## PdNi (space group P4/nmm)
DFT (PBE) results
remark: doubtful
density of states N(E) averaged over approximately E_F ± 0.2 eV: 1.335 states/eV per atom

## magnesium hafnium oxide (MgHf2O5) (space group Cmcm, No. 63)
LAK results
volume: 13.3 Å3/atom

## intermetallic Fe2PtNi9 (space group P4/mmm, No. 123), -2% uniaxial strain along [100]
PET-OMat-S (machine-learned potential) results
volume: 11.3 Å3/atom

## BaH2GeO4 (space group I-42d), at 6 GPa
DFT (r2SCAN) results
CBM effective mass: 0.43 m0

## CdI2-type PtSe2, -2% biaxial strain in the (0001) plane
rev-vdW-DF2 results
remark: without LO-TO splitting
top zone-centre optical mode: 220 cm⁻¹

## intermetallic TaNb2Ru3 (space group P4/mmm, No. 123), -1.2% biaxial strain in the (100) plane
DFT (PBE) results
volume: 15.8 Å3/atom

## indium antimonide (InSb) (space group Pmmn, No. 59)
PET-OMAD-S (machine-learned potential) results
volume: 26.6 Å3/atom
observed: InSb (F-43m): volume 33.85 Å³/atom (diffraction)

## CuAu-type PtNi
MEAM (force field) results
relative energy E_rel vs. the CuPt-type polymorph: -62.18 meV/atom

## yttrium scandium gallium nitride (YScGaN3) (space group Pm, No. 6)
DFT (PBE) results
hole effective mass (harmonic mean over directions): 0.586 m0

## B12GeC2 (space group Cm, No. 8)
DFT (PBEsol) results
remark: doubtful
CBM effective mass: 0.43 m0

## HfZrO4 (space group Cmmm)
MACE-MPA-0 (machine-learned potential) results
volume: 13.0 Å3/atom

## WMo2AlN4 (space group Cm), +1.5% biaxial strain in the (001) plane
DFT (PBE) results
volume: 12.8 Å3/atom

## NdOI (space group P4/nmm), at 4 GPa
PBE+D3(BJ) results
computed band gap: 0.00 eV

## Sr4V2O7 (space group Cmce)
DFT (r2SCAN) results
maximum local spin moment: 1.770 μ_B

## W2AuAl5 (space group P4/mmm)
PET-OMAD-S (machine-learned potential) results
Hill-averaged shear modulus G_H: 75.99 GPa
Young's modulus (Voigt–Reuss–Hill average): 196.7 GPa
C11: 233.2 GPa
C12: 173.9 GPa
C13: 85.86 GPa
C33: 277.9 GPa

## cadmium mercury zinc sulfide (CdHgZn2S4) (space group P3m1, No. 156), +2.4% biaxial strain in the (0001) plane, other dimensions held
PBEsol0 results
computed lowest direct band-gap energy E_dir: 2.091 eV